{"formula": "ZnSr₂F₆", "sg": "I4/mmm", "xc": "WC", "calculated VBM–CBM gap [eV]": 4.2}
{"formula": "Sr₃Ge₂O₇", "sg": "I4/mmm", "case": "under uniaxial strain of -3% in the [110] direction", "xc": "r²SCAN", "a-axis length [Å]": 3.776, "unit-cell edge length c [Å]": 20.19, "theoretical density [g/cc]": 6.004, "⟨dNN⟩ [Å]": 2.063, "minimum distance from O to its nearest neighbors [Å]": 1.888, "longest O–neighbour distance in the first coordination sphere [Å]": 1.937}
{"formula": "Al₂Fe₃Mn", "sg": "Cmmm", "case": "at 2 gigapascals", "xc": "GGA-PBEsol", "atomic volume [A^3/atom]": 11}
{"formula": "Hf3PtSe8", "sg": "P1", "case": "P1 order", "xc": "rev-vdW-DF2", "remark": "doubtful: a label or description may not fit the structure that was computed", "formation enthalpy [eV/atom]": -1.0}
{"formula": "BaSrZrS4", "sg": "I4mm", "xc": "r²SCAN", "calculated VBM–CBM gap [eV]": 0.8}
{"formula": "In₂Ni₃", "sg": "Fddd", "xc": "SevenNet-l3i5 (machine-learned potential)", "atomic volume [A^3/atom]": 15}
{"formula": "SnSrO₃", "sg": "Imma", "case": "at 10 gigapascals", "xc": "PET-MAD-S 1.6 (machine-learned potential)", "atomic volume [A^3/atom]": 13, "experiment": "SnSrO3 (Pnma) at ambient pressure: volume = 13.13 Å³/atom (diffraction)"}
{"formula": "Ta3GaC2", "sg": "P63/mmc", "xc": "HSE06", "calculated VBM–CBM gap [eV]": 0.0}
{"formula": "Ti₂HfC₄", "sg": "Immm", "xc": "GGA-PBEsol", "atomic volume [A^3/atom]": 9}
{"formula": "ordered In₀.₇₅Ga₀.₂₅As", "sg": "I4/mmm", "xc": "LDA", "calculated VBM–CBM gap [eV]": 0.0, "experiment": "In0.75Ga0.25As (alloy, F-43m): band gap = 0.57 eV (12 K, band-to-band photoluminescence peak)"}
{"formula": "AlW₂V₃", "sg": "P4/mmm", "xc": "HSE06", "bulk modulus B0 [GPa]": 221}
{"formula": "Zn₄FeSc₂Ge₂", "sg": "I4/mmm", "case": "non-spin-polarized", "xc": "HSE06", "calculated VBM–CBM gap [eV]": 0.0}
{"formula": "HgPb₅S₆", "sg": "C2/m", "case": "(001) biaxial strain, ε = +1.6%", "xc": "r²SCAN", "strain energy [meV per atom]": 2.876, "average in-plane stress (σxx + σyy)/2 (tensile > 0) [GPa]": 1.127}
{"formula": "Gd2MnIr4As3", "sg": "P-4m2", "xc": "MACE-MPA-0 (machine-learned potential)", "G_VRH [GPa]": 42.52, "Young's modulus (Voigt–Reuss–Hill average) [GPa]": 116.6, "elastic constant C11 [GPa]": 213.4, "elastic constant C12 [GPa]": 110.8, "elastic constant C13 [GPa]": 131.2, "elastic constant C33 [GPa]": 188.5}
{"formula": "Gd₃S₂F₄", "sg": "I4/mmm", "case": "under uniaxial strain of +3% in the [001] direction", "xc": "GGA-PBEsol", "avg. transverse strain εT [%]": -0.762}
{"formula": "AlCo₃WTi₂Ge₂", "sg": "Pm", "xc": "BEEF-vdW", "density of states within about 0.2 eV of the Fermi energy [states/eV per atom]": 0.748, "spin polarisation of the electronic states near the Fermi level [%]": 0.21, "highest spin moment of any atom [μB]": 0.369}
{"formula": "FeMgLiO₃", "sg": "Imm2", "case": "under uniaxial strain of +0.75% in the [001] direction", "xc": "r²SCAN", "atomic volume [A^3/atom]": 9}
{"formula": "CsCl-type InRh", "case": "(001) biaxial strain, ε = +1.5%", "xc": "r²SCAN", "atomic volume [A^3/atom]": 17, "experiment": "unstrained InRh (Pm-3m): volume = 16.32 Å³/atom (diffraction)"}
{"formula": "gamma''-NbNi3", "sg": "I4/mmm", "case": "+1.5% biaxial strain in the (001) plane, other dimensions held", "xc": "WC", "calculated VBM–CBM gap [eV]": 0.0}
{"formula": "Pt7Al", "sg": "Fm-3m", "case": "at 6 GPa", "xc": "r²SCAN", "atomic volume [A^3/atom]": 15}
{"formula": "VLuO₃", "sg": "Pnma", "case": "at 5 gigapascals", "xc": "HSE06", "calculated VBM–CBM gap [eV]": 2.4}
{"formula": "SnCd₅S₅Se", "sg": "Pm", "xc": "PET-OMat-S (machine-learned potential)", "bulk modulus B0 [GPa]": 60}
{"formula": "C4H21NO6", "sg": "P21/m", "case": "at 0.5 GPa", "xc": "r2SCAN+D3(BJ)", "remark": "doubtful: two programs disagree under rVV10", "atomic volume [A^3/atom]": 7, "experiment": "C4H21NO6 (P21/m) at ambient pressure: volume = 8.33 Å³/atom (150 K, diffraction)"}
{"formula": "ScSCl", "sg": "Pmmn", "xc": "r2SCAN+D3(BJ)", "G_VRH [GPa]": 23.92, "Young's modulus (Voigt–Reuss–Hill average) [GPa]": 58.00, "Hill-averaged Poisson ratio": 0.212}
{"formula": "Al₂CuS₃I", "sg": "Cm", "xc": "PET-OMat-S (machine-learned potential)", "remark": "without LO-TO splitting", "highest-frequency Γ mode without LO–TO splitting [cm⁻¹]": 441}
{"formula": "V4Nb4Mo", "sg": "I4/mmm", "xc": "MS-B86bl", "density of states within about 0.2 eV of the Fermi energy [states/eV per atom]": 1.422}
{"formula": "Cu₅Pt", "sg": "P2/m", "xc": "GGA-PBEsol", "average distance from the Pt site to its 12 nearest neighbors [Å]": 2.599}
{"formula": "In3AlP2As2", "sg": "Cmm2", "xc": "HSE06", "theoretical density [g/cc]": 4.746, "⟨dNN⟩ [Å]": 2.481, "a-axis length [Å]": 8.310, "b lattice parameter [Å]": 8.339, "unit-cell edge length c [Å]": 5.890, "average distance from the Al site to its 4 nearest neighbors [Å]": 2.438}
{"formula": "GaCoFeTi", "sg": "F4̄3m", "xc": "MACE-MPA-0 (machine-learned potential)", "formation enthalpy [eV/atom]": -0.4}
{"formula": "Pt₂TiSe₃Te₃", "sg": "P3m1", "xc": "mBEEF", "remark": "doubtful: it includes the strain energy of another functional's geometry", "formation enthalpy [eV/atom]": -0.6}
{"formula": "ordered Hf₀.₂₅Zr₀.₅Ti₀.₂₅Te₂", "sg": "P2/m", "xc": "r2SCAN+D3(BJ)", "atomic volume [A^3/atom]": 30}
{"formula": "Pd₃Pt₂CoMn₂", "sg": "Amm2", "xc": "MS-B86bl", "calculated VBM–CBM gap [eV]": 0.0}